beta-NaFeO2-type MgSiN₂, biaxially strained by -0.8% in the (001) plane | DFT-HSE06 | calculated direct band gap: 6.075 eV [experiment: MgSiN2 (Pna21): smallest direct gap 6.35 eV (film, optical transmittance)]
AsSeCl (P3m1, trigonal), +3% biaxial strain in (0001), no Poisson relaxation | revM11 | calculated direct band gap: 5.938 eV
Te₂SeSO₈ (Cm, monoclinic), biaxially strained by +2% in the (010) plane | DFT-HSE06 | calculated direct band gap: 4.437 eV
GaAl₅P₆ (P4̄m2, tetragonal), at p = 3 GPa | evGW@r2SCAN | calculated direct band gap: 2.448 eV
Cs2PbZn2S4 (C2/m) | M11 | calculated direct band gap: 7.128 eV
K₂BaSnI₆ (R3, rhombohedral) | DD-r2SCANH | calculated direct band gap: 4.590 eV
CaSn₂Te₃ (Immm, orthorhombic), same cell size and shape as CaPb₂Te₃ | DFT-HSE06 | calculated direct band gap: 1.024 eV
Cs₂PtF₆ (Fm3̄m, cubic) | HSE12s | calculated direct band gap: 5.643 eV
TiSiC2 (P-4m2), at 15 GPa | TPSSh | calculated direct band gap: 1.191 eV
SnHfO₃ (R3m, rhombohedral), biaxially strained by -1.5% in the (0001) plane | DFT-HSE06 | calculated direct band gap: 3.753 eV
SrCaBi₂O₆ (R3, rhombohedral), biaxially strained by -2.25% in the (101̄0) plane | revPBE0 | calculated direct band gap: 4.460 eV | strain energy: 6.457 meV atom⁻¹ | average in-plane stress (σ_xx + σ_yy)/2 (tensile > 0): -3.047 GPa
LiGaO₂ (I4̄2d, tetragonal) | HSEsol | calculated direct band gap: 4.909 eV [experiment: LiGaO2 (Pna21): band gap 5.2 eV]
InAl3AsSb3 (Cm), at 1 GPa | PBEsol+D3(BJ) | calculated direct band gap: 0.385 eV
SrMg₂TeO₆ (R3̄, rhombohedral) | DFT-PBEsol | calculated direct band gap: 3.407 eV
BaAl₂O₄ (P6₃22, hexagonal) | B1WC | calculated direct band gap: 5.700 eV [experiment: BaAl2O4 (P63): band gap 5.8 eV (approximate)]
HfSnPtSe₆ (R3, rhombohedral), at p = 3 GPa | TASK | calculated direct band gap: 1.528 eV
Ga₂PBi (I4̄2d, tetragonal) | DFT-r2SCAN (remark: doubtful: the gap is so narrow that the bands may be crossed or inverted) | calculated direct band gap: 0.135 eV
AlSiCN (P3m1), at 8 GPa | DFT-HSE06 | calculated direct band gap: 5.749 eV
ordered In₂Se₂.₅S₀.₅ (Cm, monoclinic), uniaxial strain ε = +1.2% along [010] | r2SCAN+D3(BJ) | calculated direct band gap: 0.956 eV
CsSrF₃ (R3c, rhombohedral), same cell size and shape as CsBaF₃ | MVS | calculated direct band gap: 7.042 eV
Sr₃AsBr₃ (Pm3̄m, cubic) | DFT (LDA) | calculated direct band gap: 1.386 eV
FeS (P6₃/mmc, hexagonal) | HSEsol (remark: doubtful) | calculated direct band gap: 0.651 eV [experiment: FeS (P-62c): band gap 0.1 eV (p-type)]
CuYTe₂ (I4̄2d, tetragonal) | DFT-r2SCAN | calculated direct band gap: 1.463 eV
B1 NaCl | DD-RSH-CAM | calculated direct band gap: 8.757 eV [experiment: band gap 9.0 eV (approximate, optical absorption)]
Al2NP (Pmc21), -1.5% uniaxial strain along [010] | WC | calculated direct band gap: 0.754 eV
ordered K₁.₅Na₀.₅Te (P4̄m2, tetragonal) | optB88-vdW | calculated direct band gap: 2.085 eV
MgGaAlSe₂Te₂ (C2, monoclinic) | HISS | calculated direct band gap: 2.797 eV
LiAuCl₂ (I4̄2d, tetragonal), same cell size and shape as LiAgCl₂ | PBE0 | calculated direct band gap: 3.239 eV
NaSrP (F-43m) | DFT-HSE06 | calculated direct band gap: 2.534 eV
HPbSeCl (C2/m) | MS0 | calculated direct band gap: 2.090 eV
Na₂InGaS₄ (I4̄, tetragonal) | HISS | calculated direct band gap: 3.871 eV
ZnMoO₄ (P2₁/c, monoclinic) | DFT-HSE06 | calculated direct band gap: 5.966 eV [experiment: ZnMoO4 (P2/c): optical gap 3.17 eV (at an unstated temperature, by optical absorption, on a powder of microcrystals)]